[derived from HSE06, and from the study of a defect (r2SCAN, against HSE06's band edges)] monoclinic La₂Be₂O₅ [C2/c], hydrogen at an interstitial site (Hᵢ): formation energy of H⁺ at hydrogen's donor level = 1.72 eV
[r2SCAN+rVV10] Cd4TeSe3 [P-43m]: bulk modulus = 51 GPa
[r²SCAN] orthorhombic Ga₂S₃ [Cmc2₁]: binding energy of a hydrogen-like donor = 61.0 meV, orbital radius of a hydrogen-like donor = 13.6 Å, static permittivity that screens a point charge = 8.7
[r²SCAN] tetragonal ScTa₄C₅ [I4/m]: formation energy = -0.8 eV per atom
[r2SCAN+rVV10] SrAl2Te4 [Fddd]: density = 4.64 g/cm³, energy above competing phases = 6 meV/atom, cohesive energy = 3.77 eV/atom
[HSE06] monoclinic Zn₂₃Be₂S₂₄ [Cm]: computed band gap = 3.1 eV
[r2SCAN, against HSE06's band edges] rhombohedral Dy₃YSe₆ [R3], calcium replacing dysprosium (CaDy) (remark: 4f levels left out): defect's donor level, below the conduction-band bottom = 2.78 eV, dopant acceptor level above the valence-band top = 0.25 eV, defect's deepest level, from the nearer band edge = 0.25 eV
[r²SCAN] Fe2CoNiSb8 [P-1]: largest atomic moment = 1.56 μB, magnetisation = 0.01 T, size of the spin polarisation at Fermi level = 18 %, lead of parallel spins over the best other order = -25 meV per magnetic atom
[r²SCAN] hexagonal LiBeSb [P6₃mc]: density = 4.50 g/cm³, energy above competing phases = 7 meV/atom, cohesive energy = 2.98 eV/atom
[r2SCAN+rVV10] NbVO5 [P21/m], (100) surface: semilocal ionisation energy = 9.51 eV, semilocal electron affinity = 7.31 eV
[r2SCAN+U] monoclinic Ge₂VO₆ [C2/c]: volume = 13 Å³ per atom
[r²SCAN] orthorhombic BaLu₂Se₄ [Cmcm]: volume = 28 Å³ per atom; vs measured: BaLu2Se4 (Pnma): volume = 27.54 Å³/atom (293 K, diffraction)
[r²SCAN] monoclinic InMo₃O₆ [Cm]: density = 5.45 g/cm³, cohesive energy = 5.38 eV/atom
[r²SCAN] triclinic Na₂PdPtCuAg [P1̄]: magnetic moment = 0.0 μB per atom
[r2SCANh] rhombohedral CaNi₃O₇ [R3̄]: formation energy = -1.3 eV per atom
[r²SCAN] orthorhombic LaTa₅O₁₄ [Pmma]: bulk modulus = 221 GPa
[r²SCAN] Ca2MnGaO5 [Ima2]: volume = 12 Å³ per atom
[r²SCAN] CoV3O9 [C2/c]: bulk modulus = 53 GPa
[r2SCAN+U+rVV10] TaVO5 [C2/c], (110) surface: ionization energy = 9.1 eV
[DD-RSH-CAM with spin-orbit coupling] monoclinic BeGaAlGeN₄ [Pc]: computed excess of the least direct gap over the band gap by DD-RSH-CAM = 0.00 eV
[r2SCAN+rVV10] CNS2F5 [P-1]: density = 2.37 g/cm³, energy above competing phases = 324 meV/atom, cohesive energy = 3.63 eV/atom
[r²SCAN] KSc2Ti6C8 [Cmmm]: density = 3.54 g/cm³, energy above competing phases = 218 meV/atom, cohesive energy = 6.37 eV/atom, states at Fermi level = 0.15 per eV per atom
[a calculation of effective masses (r2SCAN on HSE06's structure, without spin-orbit coupling)] 3R beta-CuSCN: holes' distance to the next band at their edge = 0.00 eV
[r²SCAN] Bi2O2(SO3) [P1]: magnetic moment = 0.0 μB per atom
[r²SCAN] Ti2TaMnCo4 [P4/mmm], (113) surface: surface energy = 2.6 J/m²
[r2SCAN+U+rVV10] triclinic FeO(121) slab [P1̄]: surface energy = 1.0 J/m²
[the study of a defect (r2SCAN+rVV10, against HSE06's band edges)] AgAlSeS [Pna21], Mg on Al's site: defect's formation energy in mid-gap, under the growth that favours it = 0.42 eV
[r2SCAN+rVV10] orthorhombic Ra₂CdO₃ [Immm]: formation energy = -2.1 eV per atom
[r²SCAN] PaPdGa4Sn [P4/mmm]: shear modulus = 53 GPa, Young's modulus = 135 GPa
[optB86b-vdW] LaY2O3(OH)Se [R-3m]: volume = 16 Å³ per atom
[r2SCAN+rVV10] orthorhombic Rb₂Ag₁₇ [Fmmm]: mean surface energy of the equilibrium shape = 0.25 J/m², share of the equilibrium shape on its main form of face = 78 %, flatness of the equilibrium shape = 6.4, elongation of the equilibrium shape = 1.05, formation energy of a 5 nm particle = 0.130 eV per atom
[r²SCAN] rhombohedral FeCo₃Si₄ [R3]: density = 6.71 g/cm³, energy above competing phases = 10 meV/atom, cohesive energy = 5.10 eV/atom, states at Fermi level = 0.23 per eV per atom